DFT results

DFT-PBEsol predicts that SnSi5 (P3m1, no. 156) (remark: without LO-TO splitting) has a highest optical phonon frequency at Γ of 481 1/cm. DFT-PBE gives hexagonal zinc monoselenide (+2% (0001) biaxial strain, out-of-plane dimension fixed) (remark: without LO-TO splitting) a highest optical phonon frequency at Γ of 195 1/cm. Experiment gives unstrained ZnSe (zinc blende, F-43m) a highest zone-centre phonon of 205 cm⁻¹ (powder, 300 K, Raman scattering). DFT-PBEsol gives a sheet of TaWS4 (biaxial strain ε∥ = +4.5%) (remark: without LO-TO splitting) a highest optical phonon frequency at Γ of 390 1/cm. DFT-PBEsol predicts that a sheet of WMoSe4 (+2% biaxial strain in its plane) (remark: without LO-TO splitting) has a highest optical phonon frequency at Γ of 329 1/cm. DFT-PBE predicts that Si5C3 (P-43m, no. 215) (+3% (001) biaxial strain, out-of-plane dimension fixed) (remark: without LO-TO splitting) has a highest optical phonon frequency at Γ of 627 1/cm. PET-MAD-S 1.6 (machine-learned potential) gives B2 AlNi (Pm-3m, no. 221) (+3% (111) biaxial strain) (remark: without LO-TO splitting) a highest optical phonon frequency at Γ of 310 1/cm. DFT (LDA) predicts that zinc-blende indium monophosphide (F-43m, no. 216) (remark: without LO-TO splitting) has a highest optical phonon frequency at Γ of 308 1/cm. As measured, it has a highest zone-centre phonon of 305 cm⁻¹ (zinc blende, single crystal, 300 K, Raman scattering). PET-OMat-S (machine-learned potential) predicts that TiWAs2 (Imm2, no. 44) (+1% (010) biaxial strain, out-of-plane dimension fixed) (remark: without LO-TO splitting) has a highest optical phonon frequency at Γ of 308 1/cm. SevenNet-0 (machine-learned potential) predicts that Sc3YIn2B3N9 (P31m) (remark: without LO-TO splitting) has a highest optical phonon frequency at Γ of 1372 1/cm. DFT-PBE predicts that rhombohedral elemental antimony (under 8 GPa pressure) (remark: without LO-TO splitting) has a highest optical phonon frequency at Γ of 105 1/cm. Experimentally, Sb (rhombohedral beta-antimony, R-3m) at ambient pressure has a highest zone-centre phonon of 150.1 cm⁻¹ (Raman microscopy). PET-OMat-S (machine-learned potential) gives ScAl2 (Fd-3m) (on the lattice of YAl2) (remark: without LO-TO splitting) a highest optical phonon frequency at Γ of 383 1/cm. SevenNet-0 (machine-learned potential) gives CeOTe (F-43m) (remark: without LO-TO splitting) a highest optical phonon frequency at Γ of 194 1/cm. DFT-PBEsol predicts that t-zirconium(IV) oxide (under 1.5 GPa pressure) (remark: without LO-TO splitting) has a highest optical phonon frequency at Γ of 648 1/cm. In the lab, ZrO2 (tetragonal, P42/nmc) at ambient pressure shows a highest zone-centre phonon of 648 cm⁻¹ (powder, Raman spectroscopy). DFT-PBE gives calcite-type indium(III) borate (remark: without LO-TO splitting) a highest optical phonon frequency at Γ of 1195 1/cm. DFT-PBE predicts that YSc2In2N5 (Immm, no. 71) (+1.6% (001) biaxial strain) (remark: without LO-TO splitting) has a highest optical phonon frequency at Γ of 562 1/cm. DFT-PBEsol predicts that cubic lanthanum aluminium oxide (Pm-3m, no. 221) (-2% (111) biaxial strain) (remark: without LO-TO splitting) has a highest optical phonon frequency at Γ of 725 1/cm. DFT-PBEsol predicts that a sheet of NbReS4 (biaxial strain ε∥ = +2.4%) (remark: without LO-TO splitting) has a highest optical phonon frequency at Γ of 439 1/cm. SevenNet-0 (machine-learned potential) predicts that Y4HfZrO10 (Amm2) (remark: without LO-TO splitting) has a highest optical phonon frequency at Γ of 691 1/cm. PET-OMAD-S (machine-learned potential) predicts that tin monocarbide (SnC) (F-43m, no. 216) (cell parameters taken from WC) (remark: without LO-TO splitting) has a highest optical phonon frequency at Γ of 737 1/cm. DFT-PBE predicts that double perovskite MgPb2TeO6 (Fm-3m, no. 225) (+1% (001) biaxial strain) (remark: without LO-TO splitting) has a highest optical phonon frequency at Γ of 721 1/cm. Experiment gives unstrained MgPb2TeO6 (Fm-3m) a highest zone-centre phonon of 761 cm⁻¹ (powder, Raman). DFT-PBEsol predicts that Nb2RuCu (P4/mmm, no. 123) (remark: without LO-TO splitting) has a highest optical phonon frequency at Γ of 216 1/cm. PET-OMat-S (machine-learned potential) gives a sheet of NbWS4 (remark: without LO-TO splitting) a highest optical phonon frequency at Γ of 412 1/cm. PET-OMAD-S (machine-learned potential) gives ordered Hg0.5Zn0.5S0.5Se0.5 (R3m, no. 160) (uniaxial strain ε = -2.4% along [0001]) (remark: without LO-TO splitting) a highest optical phonon frequency at Γ of 276 1/cm. Stillinger-Weber (force field) predicts that HgZnSeTe (P3m1) (+3% biaxial strain in the (11-20) plane, other dimensions held) (remark: without LO-TO splitting) has a highest optical phonon frequency at Γ of 277 1/cm.